{"compound": "LiCuH2", "space_group": "I-42d", "method": "r²SCAN+D3(BJ)", "remark": "doubtful: it includes the strain energy of another functional's geometry", "formation energy [eV/atom]": -0.23}
{"compound": "GaP", "observed": "band gap = 2.26 eV (300 K)", "method": "GW (G0W0@PBE)", "calculated band gap [eV]": 2.09}
{"compound": "Co4HfZrSi4", "space_group": "C2/m, monoclinic", "method": "PET-OMat-S (machine-learned potential)", "formation energy [eV/atom]": -0.78}
{"compound": "Li2NbBiO6", "space_group": "R3, rhombohedral", "system": "+3.6% biaxial strain in the (0001) plane", "method": "HSE06@PBE", "calculated smallest direct gap [eV]": 1.416}